Simulation summary

Zr3HfO8 [#25], under uniaxial strain of +1% in the [001] direction
functional: HSE06@PBE
calculated minimum direct energy gap: 6.288 eV

vacancy-ordered double perovskite Cs2TiCl6, at a pressure of 6 GPa
functional: TASK
calculated minimum direct energy gap: 2.844 eV

SrHgPBr [#25]
functional: HSEsol
calculated minimum direct energy gap: 1.601 eV

CaF2 [#225]
functional: PBE0@PBE
calculated minimum direct energy gap: 10.60 eV
measured: smallest direct gap 11.7 eV (fluorite, single crystal, Γ15-Γ1 interband transition, above exciton peak, reflection spectra)

B2PN [#115]
functional: LDA
calculated minimum direct energy gap: 0.353 eV

CdZn2O3 [#186]
functional: HSE06@PBE
calculated minimum direct energy gap: 1.646 eV

Na2ZnSe2 [#14], same cell size and shape as Na2ZnS2
functional: HSE06@PBE
calculated minimum direct energy gap: 2.869 eV
measured: unstrained Na2ZnSe2 (Ibam): band gap 2.9 eV (powder, diffuse reflectance)

Li4InVO6 [#8], biaxially strained by -0.5% in the (001) plane
functional: GW (G0W0@PBE)
calculated minimum direct energy gap: 5.110 eV

La2YLuO6 [#156]
functional: PBE0
calculated minimum direct energy gap: 5.920 eV

SiGe [R-3m]
functional: GW (G0W0@PBEsol)
calculated minimum direct energy gap: 1.571 eV

CdHf3O4H6 [#225], at a pressure of 12 GPa
functional: mBJ
calculated minimum direct energy gap: 4.389 eV

CdS [#186]
functional: HSE06@PBE
calculated minimum direct energy gap: 1.983 eV
measured: CdS (sphalerite, F-43m): band gap 2.42 eV (298 K)

Ga5PAs4 [#82], +1.5% biaxial (001) strain at constant perpendicular cell length
functional: PBE0
calculated minimum direct energy gap: 1.616 eV
measured: GaP0.2As0.8 (alloy, F-43m): band gap 1.67 eV (polycrystal, 1e+17 carriers per cm³, 300 K, direct, electroreflectance)

SnTeO4 [#65], at a pressure of 15 GPa
functional: r²SCAN
calculated minimum direct energy gap: 2.173 eV

AlBN2 [P3m1]
functional: optB88-vdW
calculated minimum direct energy gap: 1.870 eV

Al2SeS [#160]
functional: GW (G0W0@PBE)
calculated minimum direct energy gap: 3.413 eV

TiSiC2 [#156], +1.6% biaxial (11-20) strain at constant perpendicular cell length
functional: LDA
remark: doubtful: the k-points may have missed a band edge, or a crossing of bands
calculated minimum direct energy gap: 1.038 eV

Ge3Si3N8 [#146], +2.4% biaxial (10-10) strain at constant perpendicular cell length
functional: HSE06@PBE
calculated minimum direct energy gap: 3.758 eV

Sn3GeSi2N8 [#6], biaxially strained by +3% in the (001) plane
functional: HSE06@PBE
calculated minimum direct energy gap: 2.666 eV

Al4PAs3 [#160]
functional: GW (G0W0@PBE)
remark: doubtful: the k-mesh, or the interpolation on it, may be too coarse
calculated minimum direct energy gap: 2.937 eV

rhombohedral perovskite KNbO3
functional: WC
calculated minimum direct energy gap: 3.310 eV

MgZnSn2O6 [#146], biaxially strained by +3% in the (11-20) plane
functional: HSE06@PBE
calculated minimum direct energy gap: 3.355 eV

Ba2ZrTiO6 [P4/mmm], +1.2% biaxial strain in the (001) plane
functional: GGA-PBEsol
calculated minimum direct energy gap: 2.296 eV

CdSiO3 [R-3c]
functional: GW (G0W0@PBEsol)
calculated minimum direct energy gap: 4.015 eV
measured: CdSiO3 (P21/c): band gap 5.1 eV (powder, 10 K, synchrotron UV-VUV luminescence excitation edge)

Sn3GeSe4 [Pm], +1% biaxial strain in the (001) plane
functional: HSE06@PBE
calculated minimum direct energy gap: 1.449 eV

BaPbZr2O6 [#25]
functional: PBEsol+U
calculated minimum direct energy gap: 3.534 eV

SrSnHfTiO6 [#216]
functional: GGA-PBEsol
calculated minimum direct energy gap: 2.526 eV

Sn3SiO8 [#47], +2% biaxial (010) strain at constant perpendicular cell length
functional: HSEsol
calculated minimum direct energy gap: 1.986 eV

Pb3HfTi2O9 [Cmmm]
functional: RPBE
calculated minimum direct energy gap: 2.189 eV

Si2N2O [Cmc21], +3% biaxial strain in the (010) plane, other dimensions held
functional: HSE06
calculated minimum direct energy gap: 5.824 eV

SrCaTi2O6 [#65], +2% biaxial (001) strain at constant perpendicular cell length
functional: HSE03
calculated minimum direct energy gap: 3.275 eV

InGa3As4 [#156]
functional: HSE06
calculated minimum direct energy gap: 0.497 eV
measured: In0.25Ga0.75As (alloy, F-43m): band gap 1.18 eV (film, strained on GaAs, optical measurement)